Calculated properties

[r²SCAN] CsClO4 (P4/nbm): volume = 19.6 Å3/atom; vs expt.: CsClO4 (F-43m): volume 21.01 Å³/atom (diffraction)
[r2SCAN+rVV10] Y2Zn2Se5 (Cm): volume = 25.8 Å3/atom
[r2SCAN+rVV10] thorium zirconium sulfide ThZr2S6 (P31m): volume = 24.9 Å3/atom
[r²SCAN] Mg-Mn-Ni-Rh compound Mg3MnNi3Rh (R-3m): volume = 13.6 Å3/atom
[r²SCAN] barium strontium arsenide BaSr5As3 (P-1): volume = 36.1 Å3/atom
[r²SCAN] iron gallium germanide Fe2Ga2Ge3 (C2/m): volume = 17.9 Å3/atom
[r²SCAN] vanadium iron carbide V2Fe2C3 (C2/m): volume = 9.4 Å3/atom
[r2SCAN+rVV10] iridium molybdenum telluride IrMo3Te5 (P-1): volume = 24.8 Å3/atom
[r2SCAN+rVV10] Bi4O5S (P1): volume = 17.5 Å3/atom
[r²SCAN] Ca2F3PSn (P-3m1): volume = 18.1 Å3/atom
[r²SCAN] gallium tantalum oxide GaTaO3 (R3m): volume = 12.8 Å3/atom
[r²SCAN] barium yttrium tungsten telluride BaY2WTe6 (P-1): volume = 36.6 Å3/atom
[r²SCAN] manganese titanium nitride MnTiN (P4/mmm): volume = 10.9 Å3/atom
[r²SCAN] ordered Li2BaFeAlAs2.75P0.25 (Cmm2): volume = 20.3 Å3/atom
[r2SCAN+rVV10] FIrS (Pmmn): volume = 15.1 Å3/atom
[r²SCAN] potassium manganese oxide KMnO4 (Pnna): volume = 16.8 Å3/atom; vs expt.: KMnO4 (Pnma): volume 16.20 Å³/atom (diffraction)
[r2SCAN+rVV10] yttrium ruthenium oxide YRu2O5 (Pnma), without spin polarization: volume = 10.8 Å3/atom
[r2SCAN+U] calcium iron scandium oxide CaFeScO4 (P4/nmm): volume = 12.8 Å3/atom
[r²SCAN] Zn2V2O7 (P-1): volume = 11.6 Å3/atom; vs expt.: Zn2V2O7 (C2/m): volume 12.71 Å³/atom (diffraction)
[r2SCAN+rVV10] nickel gallium antimonide NiGa2Sb3 (Imm2): volume = 26.3 Å3/atom
[r²SCAN] copper gallium vanadium nitride CuGa2VN4 (I-42m): volume = 11.2 Å3/atom
[r2SCAN+rVV10] gold bismuth sulfide Au4Bi2S (Pm): volume = 22.7 Å3/atom
[r²SCAN] antifluorite Na2O: volume = 13.8 Å3/atom; vs expt.: volume 14.25 Å³/atom (diffraction)
[PBEsol] Gd4NiCr2TiO12 (P-1): volume = 11.0 Å3/atom